La4Mn3O12 (space group R-3)
functional: r²SCAN
net moment: 0.00 μB/atom

SrScO3 (space group Pnma, orthorhombic)
functional: PBE
volume: 13.9 Å³/atom

ScTaO4 (space group I-4m2, tetragonal)
functional: r²SCAN
energy of formation: -3.45 eV/atom

Mn2Rh4SnGe (space group P4/nmm)
functional: r²SCAN
volume: 14.5 Å³/atom

niningerite (MgS)
functional: evGW0
calculated band gap: 5.01 eV

chiolite-type Na5Cr3F14
functional: r²SCAN+U
remark: the magnetic order is undecided
net moment: 0.00 μB/atom
measured: Na5Cr3F14 (chiolite type): saturation moment per atom 0.135 μB

Nb5NiAuAl (space group Fmmm)
functional: r²SCAN
net moment: 0.00 μB/atom

Li2CaSiO4 (space group I-42m, tetragonal)
functional: PBEsol
volume: 10.2 Å³/atom
measured: volume 10.33 Å³/atom (diffraction)